First-principles data

- ordered W0.5Mo1.5C (P2), neutral interstitial O (O(i)), calculated in a cell of 24 atoms: DFT-LDA electronic density of states near the Fermi level (within about 0.4 eV) 0.575 states/eV per atom
- MgScAu2 (P63/mmc), (11-20) surface, 11.3 Å film: HSEsol electronic density of states near the Fermi level (within about 0.2 eV) 0.544 states/eV per atom
- SnSSe (P63mc): PBE0@PBE calculated E_gap 2.12 eV; vs lab value: SnSSe (alloy, P-3m1): band gap 1.59 eV (nanostructure, diffuse reflectance)
- SrIn2O4 (Fd-3m): r2SCAN meta-GGA lattice constant a 9.470 Å
- ordered Cd0.75Zn0.25Te (P-4m2), Au substitutional on Cd (Au(Cd)) (site 1 of 2), 1/12 substitution: HSE06 hybrid DFT calculated maximum gap around the Fermi energy 1.299 eV, calculated highest occupied to lowest unoccupied eigenvalue gap 0.000 eV
- CoCu2Al8 (C2/m): GGA-PBEsol bulk elastic modulus 104 GPa
- Ba2EuCu6Al3 (C2/m): PET-OMat-S (machine-learned potential) cell volume per atom 22.1 Å³ per atom
- ordered Hf0.8Ti0.2N (I4/m): MS1 electronic density of states near the Fermi level (within about 0.2 eV) 0.354 states/eV per atom
- Zn4SSePoTe (I-4): PET-MAD-S 1.6 (machine-learned potential) formation enthalpy -0.64 eV per atom
- BiSeBr (P3m1), 2D sheet, 2L: HSE06+D3 effective mass of electrons 0.25 m_0
- HfGeO4 (100) surface (P4/nbm), 7.6 Å thick film: r2SCAN meta-GGA γ_surf 1.10 J/m2
- Heusler HfNi2Al, Ga substitutional on Hf (Ga(Hf)), 1/8 substitution: SevenNet-0 (machine-learned potential) substitutional energy 0.96 eV
- Ni8Al (001) surface (I4/mmm), 3.5 Å thick film: HISS (remark: doubtful: the cells may be in different spin or electronic states, so their differences needn't come from the stated change) work function 4.33 eV
- Ag3Al (C2/c), Au substitutional on Ag (Au(Ag)) (next to 8 Ag and 4 Al), 1/24 substitution: mBEEF electronic density of states near the Fermi level (within about 0.4 eV) 0.274 states/eV per atom
- CaCuBi (10-10) surface (P-62m), 12.4 Å thick film: HISS (remark: doubtful) calculated Eg^dir 0.203 eV
- BeCd3S4 (P-43m), Te substitutional on S (Te(S)), 1/16 substitution: GGA-PBEsol substitutional energy 1.03 eV